formula  symmetry  system  method  remark  top optical phonon [cm-1]  observed
monoclinic Ga₆BN₂As₅  Cm, monoclinic  -  PET-OMat-S (machine-learned potential)  without LO-TO splitting  885  -
ScTlS2  R-3m  -  DFT-HSE06  without LO-TO splitting  316  -
orthorhombic Mg-Pt-Rh compound Mg₄PtRh  Cmmm, orthorhombic  -  PET-OMat-S (machine-learned potential)  without LO-TO splitting  315  -
tetragonal SiO₂  I4₁/amd, tetragonal  -  DFT-r2SCAN  without LO-TO splitting  1259  SiO2 (rutile (stishovite), P42/mnm): highest zone-centre phonon 967 cm⁻¹ (Raman scattering)
monoclinic HfGe₂Si₃N₈  Cc, monoclinic  -  DFT-r2SCAN  without LO-TO splitting  1027  -
cubic Cs₂SiH₆  Fm-3m, cubic  -  GAM  without LO-TO splitting  1746  -
tetragonal Mg₂HfZrRh₂Ga₂  P-4m2, tetragonal  -  PET-OMat-S (machine-learned potential)  without LO-TO splitting  274  -
orthorhombic Hf₃GeN  Cmcm, orthorhombic  -  PET-MAD-S 1.6 (machine-learned potential)  without LO-TO splitting  567  -
orthorhombic Zr-Rh-Pd-Pt compound ZrRhPdPt  Pmmm, orthorhombic  -  DFT-PBEsol  without LO-TO splitting  209  -
Sr2PtCd3Ga4  P-4m2  -  PET-OMat-S (machine-learned potential)  without LO-TO splitting  190  -
monoclinic Ni-Pd-Ti compound NiPdTi₂  Pm, monoclinic  -  EAM (force field)  doubtful; without LO-TO splitting  280  -
monoclinic C₉H₉ClO₃  P2₁, monoclinic  1.5 GPa  rVV10  without LO-TO splitting  3162  -
orthorhombic FeAlSi₂ (iron aluminum silicide)  Cmcm, orthorhombic  -  PET-OMat-S (machine-learned potential)  without LO-TO splitting  382  -
hexagonal Fe-Ni compound FeNi₇  P-6m2, hexagonal  -  DFT (LDA)  without LO-TO splitting  319  -
Zr8Ir5RhMn2  Cm  -  PET-OMat-S (machine-learned potential)  without LO-TO splitting  224  -
Ta3TiC2Si2  P3m1  -  PET-OMat-S (machine-learned potential)  without LO-TO splitting  640  -
tetragonal Hf-Sc-Cu compound HfSc₂Cu  P4/mmm, tetragonal  -  DFT-PBEsol  without LO-TO splitting  202  -
tetragonal La₂TiN₂Te₂  I4/mmm, tetragonal  -  PET-OMAD-S (machine-learned potential)  without LO-TO splitting  403  -
tetragonal AgAuCdSiSe₄  I-4, tetragonal  -  PET-OMat-S (machine-learned potential)  without LO-TO splitting  375  -
tetragonal NbRu₅C₄ (niobium ruthenium carbide)  P4/mmm, tetragonal  -  PET-OMat-S (machine-learned potential)  without LO-TO splitting  527  -
Co5Au  Cmmm  -  EAM (force field)  without LO-TO splitting  273  -
KBe4As2P  C2/m  -  SevenNet-0 (machine-learned potential)  without LO-TO splitting  536  -
tetragonal Ti₂MnPt₂CuMg₂  P-4m2, tetragonal  -  DFT-PBEsol  without LO-TO splitting  350  -
tetragonal Ni-Al compound Ni₄Al  I4/m, tetragonal  -  PET-OMat-S (machine-learned potential)  without LO-TO splitting  328  -
monoclinic Ta₂NbPO₁₀  Cm, monoclinic  -  PET-OMat-S (machine-learned potential)  without LO-TO splitting  992  -
InScTl2Se4  P2/m  -  PET-OMat-S (machine-learned potential)  without LO-TO splitting  224  -
rhombohedral Rh-Pd compound Rh₃Pd₂  R-3m, rhombohedral  -  SevenNet-l3i5 (machine-learned potential)  without LO-TO splitting  233  -
cinnabar-type HgSe  -  1 GPa  PET-MAD-S 1.6+D3(BJ) (machine-learned potential)  without LO-TO splitting  226  HgSe (F-43m) at ambient pressure: highest zone-centre phonon 133 cm⁻¹ (90 K, Raman scattering)
triclinic C₂H₆N₁₀O₂  P-1, triclinic  6 GPa  r²SCAN+D3(BJ)  without LO-TO splitting  3297  -
tetragonal Ir-Mo-Al compound IrMo₄Al₅  P4/mmm, tetragonal  -  PET-OMat-S (machine-learned potential)  without LO-TO splitting  358  -
orthorhombic ordered SrS₀.₂₅Se₀.₇₅  Cmmm, orthorhombic  -  DFT-PBEsol  without LO-TO splitting  194  -
tetragonal Pb₂HgSSe₂  I4mm, tetragonal  -  PET-OMAD-S (machine-learned potential)  without LO-TO splitting  173  -